{"compound": "SrVF6", "space_group": "R-3m", "system": "at the lattice parameters of BaVF6", "method": "HSE06", "calculated VBM–CBM gap [eV]": 3.27}
{"compound": "AlAsSiS", "space_group": "P3m1", "method": "LAK", "calculated VBM–CBM gap [eV]": 1.79}
{"compound": "HfCuGeSi", "space_group": "P4/nmm", "method": "PBEsol", "calculated VBM–CBM gap [eV]": 0.00}
{"compound": "AgBC4N4", "space_group": "P-43m", "system": "+0.8% biaxial strain in the (001) plane", "method": "PBEsol", "calculated VBM–CBM gap [eV]": 4.12}
{"compound": "KVSe2", "space_group": "P63/mmc", "system": "at the lattice parameters of KNbSe2", "method": "r2SCAN", "calculated VBM–CBM gap [eV]": 0.21}
{"compound": "B8P6SbAs", "space_group": "Amm2", "system": "uniaxial [001] strain of -3.6%, laterally clamped", "method": "evGW0@PBEsol", "calculated VBM–CBM gap [eV]": 1.10}
{"compound": "C14H14Cl2N2OZn", "space_group": "P-1", "method": "r2SCAN+D3(BJ)-ATM", "calculated VBM–CBM gap [eV]": 2.08}
{"compound": "yttrium disilicide (YSi2)", "space_group": "C2/c", "system": "at the lattice parameters of NpSi2", "method": "LDA", "calculated VBM–CBM gap [eV]": 0.00, "measured": "unstrained YSi2 (phase not stated): band gap 0 eV (metallic, no gap)"}
{"compound": "ordered Cd0.25Mg0.75S0.625Te0.375", "space_group": "P3m1", "system": "+1% (0001) biaxial strain", "method": "TASK", "calculated VBM–CBM gap [eV]": 1.92}
{"compound": "GdLiS2", "space_group": "R-3m", "method": "PBEsol+U+SOC", "calculated VBM–CBM gap [eV]": 1.37}
{"compound": "Zr3AlN", "space_group": "Cmcm", "system": "+3% uniaxial strain along [001], other dimensions held", "method": "MS0", "calculated VBM–CBM gap [eV]": 0.00}
{"compound": "ZnS", "space_group": "P3m1", "method": "HSE06", "calculated VBM–CBM gap [eV]": 3.41, "measured": "ZnS (zinc blende, F-43m): band gap 3.68 eV (direct, bulk)"}
{"compound": "AuSi4Sb2", "space_group": "C2/m", "method": "HSE03+SOC", "calculated VBM–CBM gap [eV]": 0.00}
{"compound": "C24H56BiI9N4", "space_group": "P-1", "method": "HISS", "calculated VBM–CBM gap [eV]": 3.15, "measured": "optical gap 1.58 eV (absorption onset)"}
{"compound": "ordered Ga0.75Al0.25P0.5Sb0.25As0.25", "space_group": "P1", "system": "under 2 GPa pressure", "method": "optB88-vdW", "calculated VBM–CBM gap [eV]": 0.37}
{"compound": "AgCNO", "space_group": "Pnnm", "method": "DD-r2SCANH", "calculated VBM–CBM gap [eV]": 4.86}
{"compound": "PbSnSeTe", "space_group": "P2/m", "method": "vdW-DF2", "calculated VBM–CBM gap [eV]": 0.31}
{"compound": "WAlO4", "space_group": "Cmmm", "system": "+0.75% biaxial strain in the (001) plane", "method": "HSE06", "calculated VBM–CBM gap [eV]": 0.00}
{"compound": "NaLiZnS2", "space_group": "P3m1", "system": "(0001) plane strained biaxially by +1.5%, remaining dimensions unchanged", "method": "HSE06", "calculated VBM–CBM gap [eV]": 2.90, "measured": "unstrained NaLiZnS2 (alloy, P-3m1): band gap 3.41 eV (UV-Vis transmission)"}
{"compound": "ZrNb6C2N5", "space_group": "Imm2", "method": "HSE06", "calculated VBM–CBM gap [eV]": 0.00}
{"compound": "CTe2", "space_group": "Pbcn", "system": "at 2 GPa", "method": "vdW-DF3-opt1", "calculated VBM–CBM gap [eV]": 0.00}
{"compound": "ordered Cd0.375Hg0.25Zn0.375S", "space_group": "P3m1", "system": "uniaxial [0001] strain of -1.5%, laterally clamped", "method": "GLLB-SC", "calculated VBM–CBM gap [eV]": 1.62}
{"compound": "KAg3CdC6N6", "space_group": "P312", "system": "+1.5% biaxial strain in the (0001) plane", "method": "PBE0", "calculated VBM–CBM gap [eV]": 4.39}
{"compound": "Ta4V2Ge5", "space_group": "Ibam", "method": "HSE12", "calculated VBM–CBM gap [eV]": 0.00}